Computed values

Sr2NiO3Cl, (100)-oriented film, ≈8 Å thick, Ni → Mn substitution at the outermost Ni sites; DFT-r2SCAN; magnetization M 0.36 μ_B/atom
Co8Mn3AlGa4 [Pm-3m]; HSEsol; magnetization M 1.26 μ_B/atom
TiMn2Al [Fm-3m, cubic]; r²SCAN-L (remark: doubtful); magnetization M 0.74 μ_B/atom
Co3AgCu3 [Cm, monoclinic]; DFT-PBEsol; magnetization M 0.69 μ_B/atom
Fe5Al6 (001) surface [Immm, orthorhombic], 17.7 Å thin film; MGGAC; magnetization M 0.83 μ_B/atom
TiW2Mn (110) surface [F-43m, cubic], 10.8 Å thin film; DFT-PBEsol; magnetization M 0.18 μ_B/atom
GdHg [Pm-3m], (110) surface, 13.1 Å film; DFT-r2SCAN; magnetization M 3.95 μ_B/atom
MnCo3 [R-3m, rhombohedral]; DFT-HSE06 (remark: doubtful: the result may owe much to the strain of another method's geometry); magnetization M 2.29 μ_B/atom [measured: Co0.75Mn0.25 (alloy, Fm-3m): saturation moment per atom 0.5 μB (magnetisation)]
MnCo4Ni4, (100)-oriented film, approximately 11 Å thick, indexed in the ordered unit cell, with Pt on the outermost Ni sites; vdW-DF2; magnetization M 1.24 μ_B/atom
TlCdCrCl6 (11-20) surface [P312, trigonal], 6.5 Å thin film; DFT-r2SCAN; magnetization M 0.33 μ_B/atom
CoPt2Ni (11-20) surface [R-3m, rhombohedral], 4.0 Å thin film; DFT-r2SCAN; magnetization M 1.03 μ_B/atom
low-temperature chromium triiodide, ultrathin sheet, 1L nanosheet; HSE06+D3(BJ); magnetization M 0.75 μ_B/atom
Mn4FePtNi4, (110)-oriented film, approximately 9 Å thick, indexed in the ordered unit cell, with Co on the outermost Mn sites; DFT-PBEsol; magnetization M 1.88 μ_B/atom
rhombohedral lanthanum cobalt manganite (11-20) surface, 10.9 Å thin film; r²SCAN+rVV10; magnetization M 0.60 μ_B/atom
Ru2Co3Ni (11-20) surface [P3m1, trigonal], 7.8 Å thin film; DFT-PBEsol; magnetization M 0.97 μ_B/atom
Sc3CoIn2 [P4/mmm]; WC (remark: doubtful: a missing or small moment may come from starting with too little spin, or none); magnetization M 0.09 μ_B/atom
Co3Ni2Ag [P-6m2], (11-20) surface, 5.1 Å film; DFT-PBEsol; magnetization M 1.08 μ_B/atom
PbRuTeO6 [P312], (11-20) surface, 10.5 Å film; DFT-PBEsol; magnetization M 0.11 μ_B/atom
ZrNb4Mn5 (101) surface [P4/mmm, tetragonal], 11.9 Å thin film; DFT-r2SCAN; magnetization M 0.38 μ_B/atom
Ba2CaRuO6 [Fm-3m, cubic]; WC (remark: not the ground state); magnetization M 0.19 μ_B/atom
CoFe2Se4 [C2/m], (010) surface, 6.9 Å film; DFT-PBEsol; magnetization M 0.41 μ_B/atom
EuZn2Sn2 [P4/nmm], (100) surface, 4.5 Å film; DFT-PBEsol; magnetization M 1.37 μ_B/atom
L21 NbCo2Al; SOGGA; magnetization M 0.50 μ_B/atom [measured: saturation moment per atom 0.338 μB (L2_1)]
MoFe4 [I4/m], (110) surface, 4.5 Å film; DFT-r2SCAN (remark: doubtful); magnetization M 2.12 μ_B/atom
Li2OsCl6 [R-3, rhombohedral], ultrathin sheet, 1L nanosheet; r²SCAN+rVV10; magnetization M 0.22 μ_B/atom
NiVO4 (110) surface [C2/c, monoclinic], 4.5 Å thin film; PBEsol+SOC; magnetization M 0.15 μ_B/atom
ScTiAg4 [P4/mmm], (101) surface, 12.8 Å film; DFT-PBEsol; magnetization M 0.18 μ_B/atom
VSnPtS6 [Cm]; HSE06+D3(BJ); magnetization M 0.12 μ_B/atom
TiMn2Pt3 [Cmmm, orthorhombic]; DFT-r2SCAN (remark: not the ground state; doubtful); magnetization M 1.33 μ_B/atom
MgMoF6 [C2/m], sheet, 1 layer; HSE06+D3; magnetization M 0.25 μ_B/atom
post-perovskite calcium iridate (110) surface, 12.1 Å thin film; DFT-PBEsol (remark: doubtful); magnetization M 0.00 μ_B/atom
TaCo3 (0001) surface [P63/mmc, hexagonal], 10.3 Å thin film; DFT-PBEsol; magnetization M 0.55 μ_B/atom